CuLiO2 in P21/c | r2SCAN+U+rVV10 | bulk modulus B 97 GPa
Y3MgO in Pm-3m | r²SCAN | bulk modulus B 74 GPa
Al7Ga4Ca3 in C2/m | r²SCAN | bulk modulus B 64 GPa
Cu4Pr3Ba in Pmmm | r2SCAN+rVV10 | bulk modulus B 31 GPa
Hf5Sc2N8 in I4/mmm | GGA-PBEsol | bulk modulus B 233 GPa
Al2TeO6 in Pbcn | r²SCAN | bulk modulus B 229 GPa
cubic potassium silicofluoride | r²SCAN | bulk modulus B 25 GPa
Co2Mn7N9 in C2/m | r²SCAN | bulk modulus B 240 GPa
LiTe3 in Im-3m | r2SCAN+rVV10 | bulk modulus B 46 GPa
CuNi4Hf2 in C2/m | r²SCAN | bulk modulus B 176 GPa
WV2Ti in Fm-3m | r²SCAN | bulk modulus B 162 GPa
RbPrS2 in R-3m | r2SCAN+rVV10 | bulk modulus B 44 GPa
Ta3B3N in Cmcm | r²SCAN | bulk modulus B 325 GPa
TaO2 in C2/m | r2SCAN+rVV10 | bulk modulus B 200 GPa
BeOsSi in I4mm | r2SCAN+rVV10 | bulk modulus B 259 GPa
V2GaNa3O4 in C2/m | r²SCAN | bulk modulus B 84 GPa
Ti3ZnBi2Sr2O12 in Cm | r²SCAN | bulk modulus B 68 GPa
Pd4CaTe2 in P42/mnm | GGA-PBEsol | bulk modulus B 113 GPa
BaCsP in Pnma | r2SCAN+rVV10 | bulk modulus B 24 GPa
TiGeO4 in Cmmm | r2SCAN+U | bulk modulus B 241 GPa
neodymium(III) nitride (NdN) in P63mc | DFT-LDA | bulk modulus B 123 GPa; vs measured: NdN (Fm-3m): bulk modulus 146 GPa (high-pressure powder X-ray diffraction)
chalcopyrite ZnGeAs2 in I-42d | r²SCAN | bulk modulus B 70 GPa
Li2CaNb4O8 in P2/m | r²SCAN | bulk modulus B 165 GPa
ScZr2Ti3CuTe2 in Amm2 | r2SCAN+rVV10 | bulk modulus B 117 GPa